AgLi4NBr2 (space group R-3m) by PBEsol+D3(BJ) → ΔHf -0.9 eV per atom
Mg4TeSe3 (space group #221) by TASK → computed smallest valence-to-conduction band gap at the same k-point 3.389 eV
Cd3Se2S (space group #36) by r2SCAN meta-GGA → Γ-point frequency of the computational cell's topmost phonon branch 272.9 1/cm, mixing enthalpy with respect to P63mc CdS and P63mc CdSe 1.909 meV per atom
CdMn2ZrO6 (space group #146) by OFR2 (remark: doubtful: it includes the strain energy of another functional's geometry) → ΔHf -2.2 eV per atom
InScAl3N5 (space group #160), +1.2% uniaxial strain parallel to [0001] by DFT-LDA → computed smallest valence-to-conduction band gap at the same k-point 1.558 eV
La2W4SiGe3C2 (space group #107), -0.8% uniaxial strain parallel to [110] by DFT (PBEsol) → volume per atom 16 Å³ per atom
Hf2N2Te (space group #71) by TASK → computed smallest valence-to-conduction band gap at the same k-point 1.653 eV
ZrSnTi2Te8 (space group #12) by rVV10 → incompressibility 32 GPa
GaAlTeS (space group #156), under biaxial strain of -2.4% in the (0001) plane by PET-OMAD-S+D3(BJ) (machine-learned potential) → strain energy 9.199 meV per atom, avg. in-plane stress (+ = tension) -2.670 GPa
YMgB4 (space group #191), superlattice with 1/1 periodicity by HISS → volume per atom 11 Å³ per atom
Pb4GeTe5 (space group I4/mmm) by r2SCAN meta-GGA → ΔHf -0.4 eV per atom
TiNbRu3Al (space group #38) by DFT (PBEsol) → Debye temperature from elastic constants 496.7 K
Cu3Ni4Ge2 (space group #164) by DFT (PBEsol) → lowest Γ-point phonon frequency excluding acoustic modes (imaginary reported as negative) 84.84 1/cm
Mg4Rh3Ni (space group R-3m) by DFT (PBEsol) → C33 231.4 GPa, C44 52.05 GPa, Poisson's ratio (Hill) 0.286, longitudinal sound speed in the polycrystalline material 5.471 km/s, transverse elastic wave velocity in the polycrystal 2.996 km/s, Debye temperature from elastic constants 408.9 K
ScCuOTe (space group P4/nmm) by DFT (PBEsol) → hole effective mass mh* harmonically averaged over directions 0.402 m₀, Hill-averaged shear modulus GH 39.35 GPa, aggregate Young's modulus Y (VRH) 103.2 GPa, C11 181.3 GPa, C12 55.40 GPa
Ca4Cu3AuGa2 (space group #8) by r2SCAN meta-GGA → density 5.407 g cm⁻³, mean NN distance 2.739 Å, a-axis lattice constant 6.945 Å, lattice constant b 8.969 Å, c 6.958 Å, conventional unit cell angle β 103.1 deg
Sc3RuAg2 (space group #123), +2% uniaxial strain parallel to [001] by DFT (PBEsol) → lowest Γ-point phonon frequency excluding acoustic modes (imaginary reported as negative) 76.70 1/cm
Y2GaAg (space group #225) by HSE06 hybrid DFT → DOS near EF (about ±0.2 eV) 0.475 states/eV per atom, average vF 4.307 10⁵ m/s
In2GaAs3 (space group #156) by r2SCAN meta-GGA (remark: without LO-TO splitting) → top zone-centre optical mode 258 1/cm
Sn2PbSi5 (space group #8) by DFT-LDA → Debye temperature from elastic constants 342.1 K
Hf2Ge (space group #140), -0.5% uniaxial strain parallel to [110] by DFT-LDA → computed band gap Eg 0.0 eV; vs experimental value: unstrained Hf2Ge (I4/mcm): band gap 0 eV (metallic, no gap)
IrNi2MgB (space group P4/mmm) by OFR2 → DOS near EF (about ±0.2 eV) 0.205 states/eV per atom
HgAlSCl (space group #156) by r²SCAN+D3(BJ) → ΔHf -1.1 eV per atom
Sc6Al2CO (space group Fm-3m) by WC → DOS near EF (about ±0.2 eV) 0.482 states/eV per atom
Ga4BAs3Sb2 (space group #160), in the Al4BAs3Sb2 lattice by DFT (PBEsol) → DOS near EF (about ±0.2 eV) 0.067 states/eV per atom
Ti6Al3CN2 (space group #12) by DFT (PBEsol) → ΔHf -1.1 eV per atom
In2PdNi (space group #123) by DFT (PBEsol) → DOS near EF (about ±0.2 eV) 0.401 states/eV per atom, average vF 7.865 10⁵ m/s
Mn3ReGa4Si4 (space group #107) by r2SCAN meta-GGA → ΔHf -0.2 eV per atom
SiC (space group #136), (001) in-plane biaxial strain of +1.6%, no out-of-plane cell relaxation by r2SCAN meta-GGA → mean NN distance 1.874 Å, shortest bond length from Si to its first coordination sphere 1.874 Å, longest Si bond length in the first coordination shell 1.929 Å
SrSn2Te3 (space group P-3m1) by PET-OMAD-S (machine-learned potential) → Hill-averaged shear modulus GH 22.15 GPa, aggregate Young's modulus Y (VRH) 55.83 GPa, C11 66.93 GPa, C12 17.78 GPa, C13 31.55 GPa, C33 53.76 GPa
Ga4Se3S5 (space group #1), under biaxial strain of -1.2% in the (001) plane by optB86b-vdW → computed smallest valence-to-conduction band gap at the same k-point 0.936 eV
KHfO3 (space group C2/m) by DFT (PBEsol) → Hill-averaged shear modulus GH 46.97 GPa, aggregate Young's modulus Y (VRH) 123.3 GPa, Poisson's ratio (Hill) 0.313, longitudinal sound speed in the polycrystalline material 5.240 km/s, transverse elastic wave velocity in the polycrystal 2.735 km/s